DFT results

| compound | space group | functional | elastic constant C33 [GPa] | elastic constant C44 [GPa] | elastic constant C66 [GPa] | observed |
|---|---|---|---|---|---|---|
| CdCr$_2$Se$_4$ spinel | - | BEEF-vdW | 81.2 | 31.3 | 31.3 | - |
| akimotoite (MgSiO$_3$) | - | PBE | 334 | 91.5 | 139 | C33 = 382 GPa (ilmenite, single crystal), C44 = 106 GPa (ilmenite structure, 298 K), C66 = 152 GPa (ilmenite, single crystal) |
| zircon TbVO$_4$ | - | BEEF-vdW | 281 | 44.6 | 17.2 | C66 = 13.1 GPa |
| zinc blende AlP | No. 216 | r²SCAN0 | 144 | 69.4 | 69.4 | - |
| AlSb | F-43m | vdW-DF2 | 67.1 | 34.5 | 34.5 | C44 = 41.6 GPa (cubic ZnS structure) |
| CuAl2-type Zr$_2$Ni | - | r²SCAN+D3 | 167 | 26.0 | 4.4 | C33 = 144.8 GPa (single crystal, 293 K), C44 = 23.99 GPa (single crystal, 293 K), C66 = 9.66 GPa (single crystal, 293 K) |
| jacobsite (MnFe$_2$O$_4$) | - | r²SCAN+U | 229 | 84.8 | 84.8 | - |
| CoP$_3$ skutterudite | - | BEEF-vdW | 300 | 110 | 110 | - |